Within PBE, Al₆NbTi (Cmmm, No. 65) (uniaxially strained by -1.5% along [100], zero transverse strain) (remark: without LO-TO splitting) is found to have an ω_max(Γ) of 397 cm-1.

titanium disilicide (Immm, No. 71) was studied in r2SCAN (remark: without LO-TO splitting), where its ω_max(Γ) equals 325 cm-1.

Within PBEsol, Zr₂LaKO₆ (P4/mmm, No. 123) (remark: without LO-TO splitting) is found to have an ω_max(Γ) of 756 cm-1.

AlSc₄N₅ (R3̄m, No. 166) was studied in MACE-MPA-0 (machine-learned potential) (remark: without LO-TO splitting), where its ω_max(Γ) equals 670 cm-1.

BScN₂ (P4̄m2, No. 115) was studied in PET-OMAD-S (machine-learned potential) (remark: without LO-TO splitting), where its ω_max(Γ) equals 796 cm-1.

FeLiCs₂F₆ (P3̄m1, No. 164) was studied in SevenNet-0 (machine-learned potential) (remark: without LO-TO splitting), where its ω_max(Γ) equals 513 cm-1.

ZrSi₂Ge₃ (P3m1, No. 156) was studied in PET-OMat-S (machine-learned potential) (remark: without LO-TO splitting), where its ω_max(Γ) equals 360 cm-1.

Within PET-OMAD-S (machine-learned potential), AlIn₃As₃Sb (Pmm2, No. 25) (remark: without LO-TO splitting) is found to have an ω_max(Γ) of 321 cm-1.

SiSn (Pmma, No. 51) (uniaxially strained by -3% along [010]) was studied in MACE-MPA-0 (machine-learned potential) (remark: without LO-TO splitting), where its ω_max(Γ) equals 376 cm-1.

Within PET-OMat-S+D3(BJ) (machine-learned potential), NbBiCl₈ (C2/m, No. 12) (remark: without LO-TO splitting) is found to have an ω_max(Γ) of 372 cm-1.

InScN₂ (P4/mmm, No. 123) (P = 4.5 GPa) was studied in PBE (remark: without LO-TO splitting), where its ω_max(Γ) equals 511 cm-1.

LaAlInN3 (P3m1) (on the lattice of YAlInN3) was studied in PET-MAD-S 1.6 (machine-learned potential) (remark: without LO-TO splitting), where its ω_max(Γ) equals 661 cm-1.

TaWO₄ (P4̄2₁m, No. 113) was studied in PET-OMat-S (machine-learned potential) (remark: doubtful: it relaxed to a cell whose proportions differ from the given one's by over 8%; without LO-TO splitting), where its ω_max(Γ) equals 789 cm-1.

Within PBEsol, PbZrBa₂O₆ (I4/m, No. 87) (biaxially strained by +1.6% in the (001) plane, cell otherwise fixed) (remark: without LO-TO splitting) is found to have an ω_max(Γ) of 692 cm-1.

An isolated sheet of carbon (+1% in-plane uniaxial strain perpendicular to the shortest lattice vector) was studied in MACE-MPA-0 (machine-learned potential) (remark: without LO-TO splitting), where its ω_max(Γ) equals 1214 cm-1.

TiSnO4 (Pmma) was studied in PBE (remark: without LO-TO splitting), where its ω_max(Γ) equals 946 cm-1.

Within PBEsol, an isolated sheet of SnTiSe₄ (isotropic in-plane strain of +1.5%) (remark: without LO-TO splitting) is found to have an ω_max(Γ) of 260 cm-1.

SiS2 (P21/c) (+1.5% biaxial strain in the (100) plane, other dimensions held) was studied in revPBE+D3(BJ) (remark: without LO-TO splitting), where its ω_max(Γ) equals 594 cm-1. As measured, unstrained SiS2 (bulk chain structure of edge-sharing tetrahedra, Ibam) has a highest zone-centre phonon of 630 cm⁻¹ (Raman).

Cs2PtC2 (P-3m1) was studied in r2SCAN (remark: without LO-TO splitting), where its ω_max(Γ) equals 1829 cm-1. In the lab, Cs2PtC2 (P-3m1) shows a highest zone-centre phonon of 1835 cm⁻¹ (powder, Raman).

CSi₂N₄ (P2₁/m, No. 11) (uniaxially strained by +1% along [010]) was studied in GFN1-xTB (tight binding) (remark: without LO-TO splitting), where its ω_max(Γ) equals 1097 cm-1.

hcp Ir (P63/mmc) (at 10 GPa) was studied in r2SCAN (remark: without LO-TO splitting), where its ω_max(Γ) equals 215 cm-1.

SiGe (P3̄m1, No. 164) was studied in PET-OMat-S (machine-learned potential) (remark: without LO-TO splitting), where its ω_max(Γ) equals 471 cm-1. In experiments on Si0.5Ge0.5 (diamond-type random alloy, Fd-3m), the highest zone-centre phonon is 490 cm⁻¹ (film, 300 K, Raman scattering).

Ga5P4As (I-4) was studied in PET-OMat-S+D3(BJ) (machine-learned potential) (remark: without LO-TO splitting), where its ω_max(Γ) equals 386 cm-1.

SnSi₅Ge₆ (C2, No. 5) (under biaxial strain of -1% in the (010) plane) was studied in PBEsol (remark: without LO-TO splitting), where its ω_max(Γ) equals 407 cm-1.

hcp Au (P63/mmc) (+1.8% shear strain between [1-100] and [0001]) was studied in MACE-MPA-0 (machine-learned potential) (remark: without LO-TO splitting), where its ω_max(Γ) equals 129 cm-1.

Within PET-OMat-S (machine-learned potential), SnGe₃ (P3̄m1, No. 164) (under biaxial strain of -0.8% in the (0001) plane) (remark: without LO-TO splitting) is found to have an ω_max(Γ) of 262 cm-1.

Within PBE, Al₃AsSb₂ (P3m1, No. 156) (remark: without LO-TO splitting) is found to have an ω_max(Γ) of 348 cm-1.

Within PBEsol, w-boron nitride (uniaxially strained by -1% along [112̄0]) (remark: without LO-TO splitting) is found to have an ω_max(Γ) of 1122 cm-1. Experiment gives unstrained BN (hexagonal, P63/mmc) a highest zone-centre phonon of 1370 cm⁻¹ (Lorentz oscillator parameters from literature infrared data).

Sn2SSe (Pmn21) was studied in rVV10 (remark: without LO-TO splitting), where its ω_max(Γ) equals 242 cm-1.

Within PET-OMat-S (machine-learned potential), GaTi₂ (P6₃/mmc, No. 194) (P = 5 GPa) (remark: without LO-TO splitting) is found to have an ω_max(Γ) of 306 cm-1.

Within PBE, hexagonal close-packed rhenium (uniaxially strained by +0.8% along [11̄00]) (remark: without LO-TO splitting) is found to have an ω_max(Γ) of 114 cm-1.

Within PBEsol, YSn3 (Fm-3m) (on the lattice of YCd3) (remark: without LO-TO splitting) is found to have an ω_max(Γ) of 160 cm-1.